Computed values

Au3ScY2O6 (C2/m); MACE-MPA-0 (machine-learned potential); average volume per atom 16 Å³ per atom
TiRhP (F-43m); vdW-DF; average volume per atom 17 Å³ per atom
AlB5N6 (P3m1), at 5 GPa; PET-OMat-S (machine-learned potential); average volume per atom 7 Å³ per atom
CdBe3Te4 (R3m); PBEsol; average volume per atom 25 Å³ per atom
Zn4ScCa (Pmmm), +2% (001) biaxial strain; PBEsol; average volume per atom 19 Å³ per atom
PbBa2F6 (Immm), +0.8% (010) biaxial strain; HSE06; average volume per atom 19 Å³ per atom
Sr2Mn2OTe2F2 (I4/mmm); HSE06; average volume per atom 20 Å³ per atom
Zn2CaO3 (Immm); HSE06; average volume per atom 12 Å³ per atom
AlAg2YGd2 (I4mm); PBEsol; average volume per atom 23 Å³ per atom
AgLaPt (P4/nmm); r2SCAN; average volume per atom 23 Å³ per atom
TaCuO3 (R-3c); SevenNet-l3i5+D3(BJ) (machine-learned potential); average volume per atom 11 Å³ per atom
beta-germanium nitride (P63/m), at 5 GPa; PBEsol; average volume per atom 12 Å³ per atom
ordered Hg0.2Zn0.8Te (I-4m2); HSE06; average volume per atom 30 Å³ per atom
MgPb3S2Se2 (R3m); PET-OMat-S (machine-learned potential); average volume per atom 26 Å³ per atom
InKCs2Br4 (P2/m), at 3 GPa; PET-OMAD-S (machine-learned potential); average volume per atom 35 Å³ per atom
Bi3Ga3Cd3SeS2 (Cm); PBEsol; average volume per atom 29 Å³ per atom
Pt2TiSe6 (P-3m1); r2SCAN+D3(BJ); average volume per atom 22 Å³ per atom
LaRh2GeP (I4mm); PBEsol; average volume per atom 17 Å³ per atom
Tl2PbSe2O8 (R-3m); SevenNet-l3i5 (machine-learned potential); average volume per atom 18 Å³ per atom
Ga3NiSc3Ge2 (P-62m); HSE06; average volume per atom 17 Å³ per atom
NaSbS2 (Pm); PET-OMat-S (machine-learned potential); average volume per atom 25 Å³ per atom; vs expt.: NaSbS2 (P-1): volume 23.95 Å³/atom (diffraction)
Mo3TiSi2C6 (P3m1); MACE-MPA-0 (machine-learned potential); average volume per atom 12 Å³ per atom
titanium monofluoride (TiF) (R-3m), -1% (0001) biaxial strain; HSE06+D3(BJ); average volume per atom 12 Å³ per atom
Na2NiZnO4 (P2/m), -1.2% uniaxial strain along [100]; PBEsol; average volume per atom 10 Å³ per atom